PET-OMAD-S+D3(BJ) (machine-learned potential) gives Hf3TeS5 in P31m, #157 (remark: without LO-TO splitting) a highest zone-center phonon frequency of 319 cm⁻¹.
SevenNet-l3i5+D3(BJ) (machine-learned potential) predicts that TiSHI in R3m (remark: without LO-TO splitting) has a highest zone-center phonon frequency of 1443 cm⁻¹.
PBEsol predicts that HgGaSbTe in R3m, #160 (remark: without LO-TO splitting) has a highest zone-center phonon frequency of 207 cm⁻¹.
PBEsol predicts that LiCd2ScTe4 in I-42m, #121 (remark: without LO-TO splitting) has a highest zone-center phonon frequency of 305 cm⁻¹.
PET-OMat-S (machine-learned potential) gives FePt5 in C2/m, #12 (remark: without LO-TO splitting) a highest zone-center phonon frequency of 204 cm⁻¹.
MACE-MPA-0 (machine-learned potential) predicts that MgBeMn2Te4 in R3m, #160 (remark: not the ground state; without LO-TO splitting) has a highest zone-center phonon frequency of 461 cm⁻¹.
EAM (force field) predicts that FeCo2Pt5 in Cmmm, #65 (remark: without LO-TO splitting) has a highest zone-center phonon frequency of 226 cm⁻¹.
rev-vdW-DF2 gives InSeF in C2/m, #12 (remark: without LO-TO splitting) a highest zone-center phonon frequency of 356 cm⁻¹.
PBEsol predicts that MgCoMn2B in P4/mmm (remark: without LO-TO splitting) has a highest zone-center phonon frequency of 723 cm⁻¹.
HSE06+D3(BJ) predicts that C7H4NiO2S7 in C2/c, #15 (at 2 gigapascals) (remark: without LO-TO splitting) has a highest zone-center phonon frequency of 3175 cm⁻¹.
PBEsol gives TaCoRu in P63/mmc, #194 (remark: without LO-TO splitting) a highest zone-center phonon frequency of 266 cm⁻¹.
MACE-MPA-0 (machine-learned potential) predicts that CoMoAs2 in P63/mmc (remark: without LO-TO splitting) has a highest zone-center phonon frequency of 239 cm⁻¹.
PET-OMat-S (machine-learned potential) predicts that PtCo5 in P-62m (remark: without LO-TO splitting) has a highest zone-center phonon frequency of 250 cm⁻¹.
PET-OMat-S (machine-learned potential) gives CoRhNiAg in Cmm2, #35 (remark: without LO-TO splitting) a highest zone-center phonon frequency of 263 cm⁻¹.
PBEsol gives Cd3ZnSe4 in P-43m, #215 (lattice parameters set to Cd3ZnS4 values) (remark: without LO-TO splitting) a highest zone-center phonon frequency of 259 cm⁻¹.
r2SCAN+D3(BJ) predicts that C6H16ClIN2Zn in C2/c (remark: without LO-TO splitting) has a highest zone-center phonon frequency of 3152 cm⁻¹.
SevenNet-0 (machine-learned potential) predicts that RuPdPt6Ge4 in Pm, #6 (remark: without LO-TO splitting) has a highest zone-center phonon frequency of 219 cm⁻¹.
PET-OMat-S (machine-learned potential) gives NaAgBaCrV2O8 in P3m1, #156 (remark: without LO-TO splitting) a highest zone-center phonon frequency of 870 cm⁻¹.
GFN1-xTB (tight binding) predicts that Nb5Se2 in I4/mmm, #139 (remark: doubtful: it relaxed to a cell whose proportions differ from the given one's by over 8%; without LO-TO splitting) has a highest zone-center phonon frequency of 182 cm⁻¹.
MACE-MPA-0 (machine-learned potential) gives Al4N3P in Cm, #8 (remark: without LO-TO splitting) a highest zone-center phonon frequency of 639 cm⁻¹.
MACE-MPA-0 (machine-learned potential) gives HgMg3Se2Te2 in R3m, #160 (remark: without LO-TO splitting) a highest zone-center phonon frequency of 276 cm⁻¹.
HSE06 predicts that Mn2Co3Au3 in Pmmm, #47 (remark: doubtful: it relaxed to a cell whose proportions differ from the given one's by over 8%; without LO-TO splitting) has a highest zone-center phonon frequency of 221 cm⁻¹.
PET-MAD-S 1.6+D3(BJ) (machine-learned potential) predicts that HfS2I2 in P-1, #2 (remark: without LO-TO splitting) has a highest zone-center phonon frequency of 533 cm⁻¹.
SevenNet-l3i5 (machine-learned potential) gives Mn5Co6Al in Cmmm, #65 (remark: without LO-TO splitting) a highest zone-center phonon frequency of 328 cm⁻¹.
rev-vdW-DF2 gives Ga2TeSe in P63mc, #186 ((0001) plane strained biaxially by -0.8%) (remark: without LO-TO splitting) a highest zone-center phonon frequency of 285 cm⁻¹.
SevenNet-l3i5 (machine-learned potential) predicts that Co2Ni2IrAl5 in P2/m (remark: without LO-TO splitting) has a highest zone-center phonon frequency of 393 cm⁻¹.
PBEsol predicts that Ag3Sn2 in C2/m (remark: without LO-TO splitting) has a highest zone-center phonon frequency of 196 cm⁻¹.
PET-OMAD-S+D3(BJ) (machine-learned potential) predicts that InBr in Cmcm, #63 ((010)-plane biaxial strain: -4.5%, cell clamped out of plane) (remark: without LO-TO splitting) has a highest zone-center phonon frequency of 126 cm⁻¹.
SevenNet-l3i5 (machine-learned potential) gives WPd3Rh5 in Imm2, #44 (remark: without LO-TO splitting) a highest zone-center phonon frequency of 204 cm⁻¹.
PET-OMat-S (machine-learned potential) gives MnMoO4 in P4/nbm, #125 (remark: not the ground state; without LO-TO splitting) a highest zone-center phonon frequency of 772 cm⁻¹. Experiment gives MnMoO4 (C2/m) a highest zone-centre phonon of 944 cm⁻¹ (powder, Raman spectroscopy).
r2SCAN predicts that Ga2AlAsP2 in C2221, #20 (remark: without LO-TO splitting) has a highest zone-center phonon frequency of 438 cm⁻¹.
PET-OMat-S+D3(BJ) (machine-learned potential) gives C10H2Cl2O2S2 in P21/c, #14 (at 2 gigapascals) (remark: without LO-TO splitting) a highest zone-center phonon frequency of 3209 cm⁻¹.